Calculated properties

TiBiRu2O6 (R3) by LDA (VWN) -> near-Fermi-level density of states (DOS, window half-width ≈ 0.2 eV) 0.696 states/eV per atom
monoclinic Fe2Ni (C2/m) by MACE-MPA-0 (machine-learned potential) -> bulk modulus B 155 GPa; vs expt.: Fe2Ni (alloy, Fm-3m): bulk modulus 101.6 GPa (298 K, adiabatic)
tetragonal FeCoB2 (I-4m2) by r²SCAN -> near-Fermi-level density of states (DOS, window half-width ≈ 0.2 eV) 0.313 states/eV per atom, spin polarization ratio near the Fermi energy -42.43 %, maximum spin magnetic moment on a single atom 1.853 μ_B
rhombohedral AlBN2 (R3m) by PBE -> static dielectric constant κ 10.4